[r2SCAN+rVV10] GeRhSc(100) surface (Pnma, orthorhombic): γ_surf = 2.06 J/m2
[r2SCAN+rVV10] hexagonal CdTe: effective mass of electrons = 0.10 m0; vs observed: CdTe (F-43m): electron mass = 0.096 m_e (298 K, density-of-states)
[HSE] I4NbORb (C2, monoclinic): calculated direct gap Eg^dir = 1.72 eV, calculated band gap with SOC = 1.60 eV
[r²SCAN] L12 ScGa3 (Pm-3m), (111) surface: γ_surf = 0.84 J/m2
[r²SCAN] Sr2Ga3 (Cmcm): E_f = -0.55 eV atom⁻¹
[r²SCAN] AsGeNa(0001) surface (P63mc, hexagonal) (remark: may be polar): γ_surf = 0.84 J/m2
[r²SCAN] bcc Co(211) surface: γ_surf = 2.73 J/m2; vs observed: Co (phase not stated): mean surface energy = 1.95 J/m² (at melting point)
[r²SCAN] CoSi2Y2 (C2/m, monoclinic): elongation ratio of the Wulff shape = 1.26, flatness of the equilibrium crystal shape = 1.184, percentage of total facet area from the dominant form in the equilibrium morphology = 27 %, average surface energy of the equilibrium crystal shape = 1.32 J/m2, 5 nm particle formation energy = -0.561 eV atom⁻¹, sphericity of the equilibrium crystal shape = 0.91
[r²SCAN] Ag8GaZn2 (C2/m, monoclinic): adsorption energy of H2O calculated with the r²SCAN functional = -0.26 eV, adsorption energy of NH3 calculated with the r²SCAN functional = -0.49 eV, adsorption energy of H2O relative to that of NH3 at the r²SCAN level = 0.238 eV
[r2SCAN+D4] GeNbTe6(10-1) surface (C2/m, monoclinic): γ_surf = 0.26 J/m2
[RPBE] Au4Cu3 (I4/mmm, tetragonal) (remark: on (001)): double-layer capacitance (RPBE) = 14.5 μF/cm², potential of zero charge (RPBE) = 0.08 V
[HSE] Ag2GaInTe4 (I-4, tetragonal): calculated direct gap Eg^dir = 1.12 eV, calculated band gap with SOC = 0.89 eV; vs observed: AgGa0.5In0.5Te2 (alloy, I-42d): band gap = 1.14 eV (film, optical absorption), band gap = 1.12 eV (film, 295 K, optical absorption edge)